Calculated properties

At the DFT-r2SCAN level, MgNi2O5 [No. 63] (ferromagnetic) shows an enthalpy of formation of -1.25 eV atom⁻¹.

At the DFT-HSE06 level, Pb5MgSe3Te3 [No. 156] (-1.5% (11-20) biaxial strain) shows a calculated E_gap of 0.75 eV.

At the DFT-r2SCAN level, Mn5Ge2 [No. 15] shows an average nearest-neighbor distance at the 7-coordinate Ge site of 2.606 Å.

At the PET-OMat-S (machine-learned potential) level, YGa4 [No. 11] shows an enthalpy of formation of -0.40 eV atom⁻¹.

At the rev-vdW-DF2 level, TaV2S3Se3 [No. 8] (using the TaMo2S3Se3 cell parameters) shows a near-Fermi-level density of states (DOS, window half-width ≈ 0.2 eV) of 0.553 states/eV per atom, a spin polarisation near the Fermi level of -21.66 % and a largest single-site spin moment (m_max) of 0.927 μ_B.

According to DFT-PBEsol, Fe3Se4 [P63/m] (on the lattice of Ti3Se4) has a near-Fermi-level density of states (DOS, window half-width ≈ 0.4 eV) of 1.046 states/eV per atom, a spin polarisation near the Fermi level of -30.72 % and a largest single-site spin moment (m_max) of 1.793 μ_B. In experiments on unstrained Fe3Se4 (monoclinic Cr3S4 type, C2/m), the ordered moment is 2.89 μB (powder, for Fe, 4.2 K, neutron diffraction).

At the DFT (LDA) level, Cd3SnSe4 [No. 121] shows a calculated smallest direct gap of 1.555 eV.

At the SCAN level, AgNaIn2Se4 [I-42m] (remark: doubtful: it includes the strain energy of another functional's geometry) shows an enthalpy of formation of -0.69 eV atom⁻¹.

At the DFT-r2SCAN level, SiF4 [No. 217] shows a calculated E_gap of 8.89 eV.

According to vdW-DF2, BaSr2Mg3O6 [No. 5] (sheared by +4.5% between the [100] and [010] axes) has a hole eff. mass (directional harmonic avg.) of 2.946 m0.

At the DFT-PBEsol level, Fe4Co2PdNi [No. 99] shows a near-Fermi-level density of states (DOS, window half-width ≈ 0.2 eV) of 0.950 states/eV per atom, a spin polarisation near the Fermi level of -68.32 % and a largest single-site spin moment (m_max) of 2.826 μ_B.

At the DFT-r2SCAN level, stannite Cu2ZnGeS4 (under uniaxial strain of +3% in the [001] direction) shows an onset of the high-absorption region (α ≥ 10/μm) of 1.924 eV, a reflectivity R(λ = 589 nm) of 26.85 %, a refractive index at 589 nm of 3.027, an extinction coefficient k at 589 nm of 0.579, a refractive index at 193 nm of 2.528 and an extinction coefficient k at 193 nm of 1.522. When unstrained Cu2ZnGeS4 (I-4) is measured, the refractive index is 2.65 (at 886 nm, variable-angle spectroscopic ellipsometry).

At the DFT-PBEsol level, LuZnGe [No. 194] shows a calculated E_gap of 0.00 eV.

According to PET-OMAD-S (machine-learned potential), ZnGa2SeTe3 [No. 1] (P1 configuration, 50% heteroatomic pairs) has a cell volume per atom of 28.0 Å^3/atom.

According to SevenNet-l3i5 (machine-learned potential), MgGeTeO6 [No. 149] has an enthalpy of formation of -1.62 eV atom⁻¹.

According to DFT-r2SCAN, Li2AlGaTe4 [No. 7] has an average electron effective mass of 0.52 m0.